Computed values

* Y₂MgS₄ (space group Pnma): PBEsol ΔSCF, scaled to measurement estimated E_abs (Ce³⁺, lowest 4f→5d) 2.74 eV